Relaxed structures from a DFT study of Ba on Ta's site in LiTaO3 (R3c)

They can include metastable forms and reference structures, such as a clean host or a free molecule. Learned potentials proposed many of the starting structures, and made any amorphous part.

A periodic cell (BaLi16O48Ta15, charge -1), relaxed in DD-RSH-CAM with forces of up to 0.12 eV/Å left:
80
Lattice="5.1374 -8.8982 0 -5.1374 -8.8982 0 -5.1374 -2.9661 -9.201" pbc="T T T"
Li -7.667 -7.413 -9.181
Li 0.003 -11.887 -8.915
Ta -5.168 -14.856 -8.503
Ta -2.604 -10.332 -8.53
Ta -5.083 -5.973 -8.495
Ta -7.756 -10.371 -8.409
Li -2.606 -13.388 -7.995
O -1.695 -11.736 -7.814
O -4.337 -4.509 -7.722
O -4.217 -19.427 -7.612
O -4.521 -13.26 -7.606
O -4.105 -16.081 -7.517
O -6.773 -15.032 -7.536
O -6.692 -11.687 -7.462
O -4.218 -10.561 -7.539
O -7.11 -8.82 -7.503
O -1.949 -8.822 -7.536
O -4.127 -7.274 -7.506
O -1.585 -14.971 -7.43
Li -5.169 -8.872 -6.91
Li -0.06 -9.094 -6.802
Li -2.64 -4.393 -6.834
Ta -5.153 -11.895 -6.269
Ta -2.609 -16.248 -6.163
Ta -2.514 -7.399 -6.189
Ba -0.309 -12.271 -5.818
O -3.403 -12.004 -5.276
O -3.162 -5.833 -5.262
O -3.578 -17.57 -5.203
O -3.301 -14.775 -5.156
O -5.935 -13.197 -5.17
O -5.689 -10.349 -5.228
O -0.804 -10.017 -5.179
O -3.581 -8.622 -5.171
O -6.101 -7.694 -5.236
O -0.941 -7.508 -5.19
O -3.123 -3.164 -5.158
Li -7.704 -10.337 -4.706
Li -4.84 -6.341 -4.625
Li -2.574 -10.226 -4.536
Li -0.065 -6.003 -4.483
O -1.097 -14.099 -4.151
Ta -2.888 -13.22 -3.917
Ta -5.165 -8.947 -3.914
Ta -0.033 -8.925 -3.905
Ta -2.509 -4.36 -3.895
O -1.97 -11.811 -2.998
O 0.996 -10.243 -2.952
O -4.557 -7.329 -2.965
O -1.648 -18.013 -2.949
O -1.609 -14.592 -2.908
O -4.327 -13.48 -2.852
O 1.032 -13.515 -2.866
O -4.129 -10.177 -2.918
O 0.613 -7.311 -2.937
O -1.528 -5.801 -2.919
O -1.636 -9.089 -2.83
O -1.852 -2.929 -2.816
Li -0.053 -11.875 -2.253
Li 2.467 -7.453 -2.275
Li -2.533 -7.425 -2.293
Li -0.038 -2.947 -2.128
Ta 0.125 -14.838 -1.574
Ta -2.587 -10.355 -1.574
Ta 2.568 -10.373 -1.636
Ta -0.086 -6.003 -1.574
O -1.022 -16.013 -0.689
O -0.562 -13.274 -0.654
O -3.6 -11.746 -0.726
O 1.907 -8.821 -0.723
O 1.64 -6.133 -0.707
O -0.95 -10.641 -0.644
O -3.179 -8.865 -0.599
O -1.008 -7.29 -0.586
O -3.423 -6.147 -0.637
O -0.655 -4.446 -0.597
O -1.004 -1.722 -0.579
O 1.591 -11.612 -0.542
Li -2.571 -13.378 -0.074
Li -0.005 -8.923 -0.074

A periodic cell (BaLi16O48Ta15, charge -2, net moment 1 μB), relaxed in DD-RSH-CAM with forces of up to 0.16 eV/Å left:
80
Lattice="5.1374 -8.8982 0 -5.1374 -8.8982 0 -5.1374 -2.9661 -9.201" pbc="T T T"
Li -5.143 -11.857 -9.167
Li -2.57 -7.459 -9.176
Li -0.028 -11.884 -8.9
Ta -5.136 -14.842 -8.47
Ta -2.591 -10.374 -8.482
Ta -5.098 -5.963 -8.498
Ta -7.726 -10.393 -8.449
O -1.702 -11.759 -7.718
O -4.38 -4.501 -7.701
O -4.204 -19.368 -7.646
O -1.652 -15.122 -7.587
O -4.129 -16.128 -7.511
O -6.772 -15.034 -7.542
O -4.489 -13.3 -7.541
O -6.657 -11.689 -7.505
O -4.209 -10.595 -7.511
O -7.058 -8.871 -7.5
O -1.962 -8.812 -7.533
O -4.123 -7.26 -7.517
Li -2.539 -13.368 -6.994
Li -0.044 -8.974 -6.851
Li -5.102 -8.909 -6.906
Li -2.601 -4.402 -6.873
Ta -2.555 -16.338 -6.208
Ta -5.116 -11.921 -6.162
Ta -2.52 -7.377 -6.161
Ba -0.061 -11.954 -5.77
O -1.37 -13.85 -5.297
O -3.211 -5.829 -5.269
O -3.589 -17.608 -5.239
O -3.234 -14.857 -5.159
O -5.933 -13.265 -5.157
O -3.432 -12.09 -5.233
O -5.669 -10.36 -5.196
O -0.912 -9.859 -5.177
O -3.576 -8.645 -5.186
O -6.085 -7.708 -5.217
O -0.943 -7.412 -5.166
O -2.929 -3.124 -5.161
Li -7.634 -10.296 -4.583
Li -2.646 -10.316 -4.589
Li -5.075 -6.101 -4.555
Li -0.001 -5.942 -4.437
Ta -5.127 -8.919 -3.89
Ta -0.045 -8.874 -3.881
Ta -2.517 -4.393 -3.886
Ta -2.652 -13.356 -3.788
O 0.904 -13.535 -3.031
O -1.865 -11.817 -3.017
O 0.999 -10.217 -2.991
O -1.626 -18.055 -2.95
O -4.265 -13.528 -2.908
O -4.075 -10.188 -2.938
O -4.55 -7.343 -2.95
O 0.648 -7.288 -2.945
O -1.531 -5.787 -2.908
O -1.629 -14.613 -2.791
O -1.605 -9.05 -2.768
O -1.903 -2.977 -2.759
Li 0.033 -11.858 -2.201
Li -2.556 -7.361 -2.243
Li 2.515 -7.399 -2.229
Li -0.008 -2.978 -2.185
Ta 0.011 -14.834 -1.581
Ta -2.561 -10.356 -1.568
Ta 2.579 -10.371 -1.58
Ta -0.039 -5.977 -1.579
O -3.576 -11.741 -0.723
O 1.909 -8.805 -0.716
O -3.458 -6.146 -0.686
O -0.995 -16.081 -0.623
O -0.568 -13.279 -0.628
O 1.531 -11.648 -0.62
O -0.94 -10.632 -0.615
O -3.179 -8.889 -0.588
O -1.009 -7.264 -0.613
O 1.623 -6.144 -0.645
O -0.623 -4.422 -0.649
O -0.965 -1.706 -0.617
Li -2.519 -4.414 -0.018

A periodic cell (BaLi16O48Ta15, charge -3), relaxed in DD-RSH-CAM:
80
Lattice="5.1374 -8.8982 0 -5.1374 -8.8982 0 -5.1374 -2.9661 -9.201" pbc="T T T"
Li -2.578 -7.456 -9.199
Li -7.662 -7.411 -9.195
Li 0.004 -11.865 -8.928
Ta -5.136 -14.835 -8.484
Ta -7.693 -10.361 -8.481
Ta -2.592 -10.387 -8.478
Ta -5.119 -5.954 -8.482
O -4.196 -19.329 -7.722
O -1.712 -11.77 -7.714
O -4.357 -4.501 -7.72
O -4.495 -13.303 -7.552
O -4.134 -16.145 -7.544
O -1.654 -15.089 -7.529
O -6.772 -15.039 -7.547
O -6.654 -11.688 -7.525
O -4.213 -10.589 -7.52
O -7.06 -8.852 -7.522
O -1.96 -8.814 -7.534
O -4.132 -7.256 -7.517
Li -2.512 -13.349 -6.891
Li -0.024 -8.952 -6.89
Li -5.137 -8.899 -6.929
Li -2.59 -4.408 -6.886
Ta -2.619 -16.291 -6.167
Ta -5.126 -11.928 -6.168
Ta -2.52 -7.383 -6.166
Ba 0.009 -11.871 -5.828
O -3.616 -17.66 -5.265
O -3.445 -12.103 -5.263
O -3.203 -5.827 -5.272
O -3.385 -14.917 -5.17
O -5.936 -13.273 -5.17
O -5.67 -10.357 -5.206
O -0.979 -9.851 -5.156
O -3.594 -8.636 -5.198
O -6.128 -7.7 -5.203
O -0.95 -7.41 -5.165
O -1.252 -13.734 -5.149
O -2.887 -3.114 -5.145
Li -2.679 -10.365 -4.583
Li -7.628 -10.281 -4.587
Li -5.08 -6.044 -4.59
Li 0.002 -5.934 -4.437
Ta -2.55 -13.41 -3.882
Ta -5.136 -8.903 -3.907
Ta -0.057 -8.886 -3.886
Ta -2.521 -4.404 -3.881
O -1.632 -18.065 -2.954
O 0.919 -13.531 -3.009
O -1.901 -11.823 -3.006
O -4.085 -10.181 -2.952
O 0.992 -10.237 -3
O -4.549 -7.344 -2.959
O -4.247 -13.582 -2.925
O 0.642 -7.331 -2.924
O -1.528 -5.79 -2.921
O -1.602 -9.05 -2.755
O -1.64 -14.662 -2.746
O -1.886 -2.987 -2.748
Li 0.004 -11.868 -2.236
Li -2.531 -7.357 -2.22
Li 2.502 -7.416 -2.216
Li 0.04 -3.025 -2.22
Ta -0.003 -14.846 -1.585
Ta -2.57 -10.374 -1.586
Ta 2.582 -10.386 -1.584
Ta 0.003 -5.934 -1.618
O -3.591 -11.743 -0.723
O 1.912 -8.812 -0.723
O -3.446 -6.142 -0.721
O -0.978 -16.103 -0.605
O -0.576 -13.288 -0.631
O 1.534 -11.657 -0.623
O -0.942 -10.644 -0.624
O -3.175 -8.896 -0.609
O -1.002 -7.241 -0.639
O 1.632 -6.152 -0.636
O -0.623 -4.413 -0.637
O -0.974 -1.698 -0.602
Li -0.018 -8.871 0

A periodic cell (BaLi16O48Ta15, charge -2, net moment 1 μB), relaxed in DD-RSH-CAM with forces of up to 0.16 eV/Å left:
80
Lattice="5.1374 -8.8982 0 -5.1374 -8.8982 0 -5.1374 -2.9661 -9.201" pbc="T T T"
Li -5.162 -11.843 -9.186
Li -7.687 -7.414 -9.167
Li 0.002 -11.824 -8.916
Ta -5.142 -14.829 -8.476
Ta -7.681 -10.367 -8.491
Ta -2.61 -10.402 -8.5
Ta -5.128 -5.909 -8.453
O -4.19 -19.336 -7.731
O -1.699 -11.748 -7.701
O -4.489 -13.305 -7.552
O -1.985 -8.801 -7.594
O -4.384 -4.476 -7.646
O -4.132 -16.15 -7.541
O -6.759 -15.05 -7.519
O -1.653 -15.085 -7.513
O -6.65 -11.688 -7.53
O -4.219 -10.594 -7.523
O -7.066 -8.853 -7.516
O -4.147 -7.249 -7.499
Li -5.157 -17.811 -6.994
Li -2.501 -13.338 -6.884
Li -5.161 -8.925 -6.91
Li -2.595 -4.391 -6.857
Ta -2.617 -16.302 -6.166
Ta -5.124 -11.93 -6.169
Ta -2.589 -7.418 -6.211
Ba -0.022 -11.771 -5.788
O -3.444 -12.096 -5.263
O -1.033 -9.701 -5.297
O -3.165 -5.877 -5.251
O -3.619 -17.68 -5.248
O -3.377 -14.925 -5.159
O -1.237 -13.687 -5.172
O -5.939 -13.28 -5.177
O -5.685 -10.369 -5.198
O -3.626 -8.668 -5.221
O -6.133 -7.697 -5.196
O -0.971 -7.569 -5.159
O -2.925 -3.162 -5.167
Li -2.742 -10.353 -4.565
Li -7.605 -10.328 -4.6
Li -5.092 -6.027 -4.584
Li -0.006 -5.931 -4.453
Ta -2.541 -13.419 -3.895
Ta -5.157 -8.9 -3.895
Ta -2.516 -4.423 -3.886
Ta 0.039 -8.818 -3.794
O 0.933 -13.547 -3.006
O -1.895 -11.81 -3.031
O 0.982 -10.266 -3.018
O -4.541 -7.354 -2.961
O -1.642 -18.069 -2.945
O -4.24 -13.577 -2.913
O -4.081 -10.178 -2.949
O 0.7 -7.344 -2.91
O -1.492 -5.814 -2.946
O -1.619 -14.653 -2.766
O -1.558 -9.079 -2.798
O -1.882 -2.986 -2.764
Li -0.002 -11.899 -2.211
Li -2.52 -7.373 -2.237
Li 2.567 -7.396 -2.186
Li 0.053 -3 -2.25
Ta 0.013 -14.85 -1.586
Ta -2.567 -10.389 -1.585
Ta 2.596 -10.404 -1.571
Ta -0.011 -5.875 -1.584
O -3.59 -11.729 -0.695
O 1.91 -8.826 -0.729
O -0.988 -7.235 -0.652
O -3.436 -6.141 -0.721
O 1.628 -6.145 -0.652
O -0.986 -16.107 -0.625
O -0.565 -13.291 -0.634
O 1.544 -11.664 -0.62
O -0.937 -10.653 -0.626
O -3.149 -8.892 -0.63
O -0.642 -4.396 -0.612
O -0.963 -1.693 -0.585
Li -2.552 -13.406 -0.03

A periodic cell (BaLi16O48Ta15, charge +2, atomic moments summing to 0.9 μB), relaxed in r2SCAN with forces of up to 0.25 eV/Å left:
80
Lattice="5.1374 -8.8982 0 -5.1374 -8.8982 0 -5.1374 -2.9661 -9.201" pbc="T T T"
Li -2.559 -16.29 -9.132
Li 0.057 -11.848 -8.924
Ta -2.515 -10.398 -8.527
Ta -7.707 -10.349 -8.52
Ta -5.185 -5.862 -8.5
Ta -5.131 -14.831 -8.43
O -4.211 -19.344 -7.686
O -6.637 -11.666 -7.62
O -1.699 -11.73 -7.575
O -4.237 -10.465 -7.565
O -1.986 -8.789 -7.625
O -4.38 -4.475 -7.614
O -4.15 -16.163 -7.478
O -1.679 -15.064 -7.543
O -4.51 -13.301 -7.46
O -7.055 -8.829 -7.528
O -4.233 -7.297 -7.528
O -6.772 -15.041 -7.437
Li -5.192 -17.774 -7.139
Li -7.656 -13.299 -7.141
Li -2.541 -13.358 -6.887
Li -5.219 -8.865 -6.856
Ta -5.023 -11.685 -6.336
Ta -2.771 -7.404 -6.32
Ta -2.565 -16.37 -6.192
Ba 0.094 -11.769 -5.746
O -0.944 -9.452 -5.351
O -1.322 -13.682 -5.283
O -6.375 -12.959 -5.288
O -0.987 -7.957 -5.286
O -2.567 -3.372 -5.335
O -3.539 -17.679 -5.163
O -3.247 -14.815 -5.188
O -3.535 -12.065 -5.214
O -5.752 -10.292 -5.247
O -3.614 -8.727 -5.224
O -6.078 -7.643 -5.201
O -3.191 -5.935 -5.162
Li -7.516 -10.328 -4.492
Li -2.697 -10.303 -4.491
Li -5.168 -6.054 -4.52
Li 0.105 -5.946 -4.351
Ta -5.134 -8.895 -3.878
Ta -2.639 -13.35 -3.798
Ta 0.14 -8.875 -3.692
Ta -2.585 -4.603 -3.687
O -1.838 -11.775 -3.072
O -4.347 -13.535 -2.982
O 0.797 -13.503 -3.015
O 1.018 -10.399 -3.009
O -1.49 -5.945 -2.997
O -1.658 -18.087 -2.938
O -4.081 -10.212 -2.947
O -4.524 -7.335 -2.942
O 0.755 -7.291 -2.945
O -1.645 -14.629 -2.789
O -1.519 -9.092 -2.794
O -1.939 -3.055 -2.785
Li 0.002 -2.96 -2.275
Li -2.547 -7.479 -2.223
Li 2.61 -7.419 -2.24
Li -0.043 -11.886 -2.117
Ta -0.013 -14.844 -1.559
Ta -2.582 -10.395 -1.567
Ta 2.576 -10.408 -1.549
Ta 0.021 -5.896 -1.503
O -3.572 -11.766 -0.685
O 1.865 -8.841 -0.703
O -0.983 -7.26 -0.678
O -3.431 -6.086 -0.729
O 1.675 -6.107 -0.673
O -0.979 -16.186 -0.628
O -0.607 -13.31 -0.585
O 1.553 -11.683 -0.563
O -0.941 -10.651 -0.592
O -3.197 -8.866 -0.647
O -0.685 -4.393 -0.64
O -0.918 -1.655 -0.618
Li -2.537 -13.386 -0.061
Li -0.073 -8.904 -0.068

A periodic cell (BaLi16O48Ta15, charge +2, atomic moments summing to 0.9 μB), relaxed in r2SCAN with forces of up to 0.25 eV/Å left:
80
Lattice="5.1374 -8.8982 0 -5.1374 -8.8982 0 -5.1374 -2.9661 -9.201" pbc="T T T"
Li -2.552 -7.434 -9.133
Li -0.01 -11.922 -8.923
Ta -7.748 -10.422 -8.528
Ta -2.484 -10.376 -8.5
Ta -5.106 -5.947 -8.522
Ta -5.141 -14.84 -8.431
O -4.375 -4.479 -7.681
O -4.171 -19.354 -7.574
O -1.646 -15.113 -7.621
O -1.683 -11.768 -7.616
O -6.62 -11.68 -7.62
O -6.944 -8.894 -7.567
O -4.125 -16.137 -7.458
O -6.786 -15.017 -7.479
O -4.203 -10.481 -7.529
O -1.932 -8.809 -7.546
O -4.118 -7.27 -7.525
O -4.504 -13.311 -7.438
Li -2.552 -13.415 -7.142
Li -7.66 -13.311 -7.138
Li -0.025 -8.915 -6.887
Li -5.068 -8.843 -6.856
Ta -2.47 -16.505 -6.336
Ta -5.023 -11.697 -6.324
Ta -2.617 -7.394 -6.19
Ba 0.034 -11.987 -5.745
O -2.896 -14.694 -5.29
O -1.636 -13.888 -5.338
O -6.396 -12.963 -5.287
O -0.914 -9.81 -5.284
O -2.575 -3.355 -5.349
O -3.546 -17.6 -5.216
O -3.547 -12.063 -5.157
O -5.751 -10.304 -5.227
O -3.582 -8.711 -5.199
O -6.037 -7.668 -5.245
O -0.932 -7.576 -5.184
O -3.265 -5.89 -5.166
Li -7.575 -10.308 -4.492
Li -2.659 -10.292 -4.518
Li -5.185 -6.122 -4.494
Li -0.065 -6.014 -4.351
Ta -5.138 -8.904 -3.877
Ta 0.033 -8.835 -3.799
Ta -2.695 -13.261 -3.691
Ta -2.624 -4.582 -3.689
O 0.996 -10.315 -3.069
O -4.402 -13.533 -2.996
O 0.756 -13.479 -3.01
O -1.819 -11.74 -3.014
O 0.728 -7.263 -2.983
O -1.668 -18.054 -2.949
O -4.092 -10.208 -2.938
O -4.559 -7.315 -2.942
O -1.554 -5.905 -2.944
O -1.677 -14.588 -2.78
O -1.572 -9.056 -2.789
O -1.978 -3.034 -2.797
Li 2.573 -7.421 -2.275
Li -2.594 -7.448 -2.239
Li -0.068 -2.953 -2.223
Li 0.001 -11.816 -2.117
Ta -2.572 -10.368 -1.564
Ta 2.565 -10.366 -1.564
Ta -0.026 -14.829 -1.548
Ta 0.021 -5.97 -1.504
O -3.556 -11.783 -0.731
O 1.871 -8.821 -0.687
O -0.989 -7.295 -0.673
O -3.454 -6.091 -0.697
O -0.656 -4.416 -0.677
O -0.975 -16.178 -0.62
O -0.619 -13.3 -0.567
O 1.519 -11.657 -0.593
O -0.952 -10.614 -0.58
O -3.248 -8.859 -0.627
O 1.677 -6.108 -0.641
O -0.941 -1.694 -0.646
Li -0.05 -8.906 -0.06
Li -2.535 -4.382 -0.068

A periodic cell (BaLi16O48Ta15, atomic moments summing to 0.9 μB), relaxed in r2SCAN with forces of up to 0.27 eV/Å left:
80
Lattice="5.1374 -8.8982 0 -5.1374 -8.8982 0 -5.1374 -2.9661 -9.201" pbc="T T T"
Li -2.585 -16.29 -9.102
Li -0.022 -11.815 -8.915
Ta -5.195 -14.831 -8.479
Ta -2.633 -10.314 -8.542
Ta -5.123 -5.902 -8.451
Ta -7.777 -10.354 -8.389
Li -2.632 -13.347 -7.903
O -1.705 -11.707 -7.785
O -4.263 -19.375 -7.581
O -4.518 -13.254 -7.58
O -1.948 -8.772 -7.596
O -4.362 -4.46 -7.626
O -4.15 -16.109 -7.497
O -6.815 -14.998 -7.513
O -6.711 -11.703 -7.476
O -4.259 -10.522 -7.542
O -7.115 -8.797 -7.473
O -4.187 -7.275 -7.482
O -1.635 -14.926 -7.398
Li -5.214 -8.878 -6.861
Li -0.031 -8.943 -6.864
Li -2.632 -4.384 -6.797
Ta -5.174 -11.859 -6.252
Ta -2.607 -7.421 -6.235
Ta -2.628 -16.228 -6.13
Ba -0.302 -12.093 -5.767
O -3.394 -11.948 -5.292
O -0.943 -9.804 -5.271
O -3.593 -17.584 -5.167
O -5.934 -13.211 -5.157
O -5.745 -10.331 -5.211
O -3.626 -8.651 -5.182
O -6.112 -7.652 -5.204
O -0.956 -7.617 -5.196
O -3.133 -5.85 -5.247
O -3.106 -3.137 -5.178
O -3.373 -14.761 -5.129
Li -2.554 -19.211 -4.662
Li -4.837 -6.29 -4.594
Li -2.664 -10.206 -4.463
Li -0.092 -5.988 -4.462
O -1.1 -14.031 -4.235
Ta -2.909 -13.19 -3.919
Ta -5.201 -8.913 -3.881
Ta -2.51 -4.347 -3.896
Ta 0.025 -8.84 -3.782
O -1.963 -11.758 -3.006
O 0.942 -10.303 -2.975
O -1.708 -17.983 -2.934
O -1.603 -14.57 -2.94
O 1.002 -13.494 -2.877
O -4.155 -10.182 -2.902
O -4.532 -7.32 -2.949
O 0.655 -7.287 -2.915
O -1.526 -5.818 -2.929
O -4.36 -13.422 -2.821
O -1.634 -9.042 -2.807
O -1.842 -2.912 -2.807
Li -0.086 -11.883 -2.21
Li -2.556 -7.396 -2.25
Li 2.515 -7.415 -2.221
Li -0.035 -2.891 -2.105
Ta 0.107 -14.804 -1.568
Ta 2.55 -10.375 -1.609
Ta -2.604 -10.335 -1.55
Ta -0.122 -5.922 -1.514
O -1.051 -16.037 -0.723
O -0.62 -13.255 -0.652
O -3.614 -11.723 -0.671
O 1.846 -8.813 -0.717
O 1.63 -6.076 -0.717
O -0.952 -10.596 -0.622
O -3.242 -8.833 -0.588
O -1.025 -7.273 -0.575
O -3.431 -6.099 -0.615
O -0.729 -4.395 -0.557
O -1.001 -1.657 -0.553
O 1.579 -11.637 -0.534
Li -2.573 -13.351 -0.078
Li -0.04 -8.888 -0.003
